DFT results

SnIn$_{2}$Cu$_{9}$ (P-3m1) / PET-OMat-S (machine-learned potential) / Voigt–Reuss–Hill shear modulus 31.71 GPa / Hill-averaged Young's modulus 86.62 GPa / elastic tensor component C$_{11}$ 165.8 GPa / elastic tensor component C$_{12}$ 85.09 GPa / elastic tensor component C$_{13}$ 71.85 GPa / elastic tensor component C$_{33}$ 178.4 GPa
SnAs (Fm-3m), on the lattice of SnP / DFT (PBEsol) / incompressibility 118 GPa
villiaumite (NaF) / HSEsol+SOC / calculated band gap 8.37 eV; vs observed: optical gap 10.6 eV (lowest absorption peak)
ReMoSe$_{4}$ (P-6m2) / rev-vdW-DF2 / enthalpy of formation -0.38 eV/atom
WHfO$_{5}$ (I4mm) / vdW-DF-cx (remark: doubtful) / harmonic average of the effective mass of holes over crystal directions 1.599 m_e
SnZnO$_{3}$ (C2/m) / DFT (PBEsol) / calculated band gap 1.66 eV; vs observed: SnZnO3 (phase not stated): band gap 3.5 eV (1e+20 carriers per cm³)
B1 ZrN / DFT (PBEsol) / incompressibility 271 GPa; vs observed: bulk modulus 248 GPa
wurtzite CdSe (P63mc) / SevenNet-0+D3(BJ) (machine-learned potential) (remark: without LO-TO splitting) / highest-frequency Γ mode without LO–TO splitting 181 cm^-1